BaMnPF (P4/nmm, No. 129) by r2SCAN -> highest phonon frequency 362 cm-1, highest longitudinal phonon frequency at gamma 357 cm-1, mean phonon frequency 187 cm-1, Debye temperature of the mean phonon frequency 360 K, widest phonon gap 0 cm-1, zero point energy 34.9 meV/atom
Sr2Sn(Se4)(OH)6·6H2O (P-1, No. 2) by HSE06 + SOC -> undoped conductivity over relaxation time (900 K) 0.0019 ×10¹⁸ per Ω m s
α-PbO2-type GeO2 by r2SCAN -> nearest neighbours (Ge–O) 1.87 Å
VO2 (Pnma, No. 62), at T = 300 K by r²SCAN+U -> lattice thermal conductivity 9.1 W/(m K), isotopically pure lattice thermal conductivity 9.1 W/(m K), lattice thermal conductivity in 100 nm grains 6.6 W/(m K), lattice thermal diffusivity 4.6 mm²/s, isochoric heat capacity 1.96 MJ/(m³ K), heat capacity weighted anharmonic linewidth percent of frequency 1.7 [measured: VO2 (P21/c): thermal conductivity = 3.5 W/(m K) (polycrystal, 99% dense, 295 K, laser flash)]
Tl2SnAs2S6 (P-3, No. 147), electrons as charge carriers by r²SCAN + SOC -> Seebeck coefficient at 300 K (doping 1e+18 per cm³) -370 μV/K, Seebeck coefficient at 300 K (doping 1e+19 per cm³) -184 μV/K, Seebeck coefficient at 300 K (doping 1e+20 per cm³) -55 μV/K, Seebeck coefficient at 300 K (doping 1e+21 per cm³) -28 μV/K
Ba2PtH6 (Cmce, No. 64) by r2SCAN -> highest phonon frequency 2041 cm-1, mean phonon frequency 677 cm-1, Debye temperature of the mean phonon frequency 1299 K, widest phonon gap 523 cm-1, zero point energy 125.9 meV/atom, isochoric specific heat at 298 K 0.252 J/(g K)
Ga2Se2S (Cc, No. 9) by r2SCAN -> powder d 14.6 pm/V, largest d with pump and harmonic polarised alike 24.0 pm/V, Miller ratio 0.101 pm/V
SnO(SO4) (C2/c) by r2SCAN -> electronic permittivity 2.90, ionic permittivity 4.96, refractive index 1.70, birefringence 0.071, reflectance below the gap 0.068, electronic polarisability 8.55 Å³ per formula unit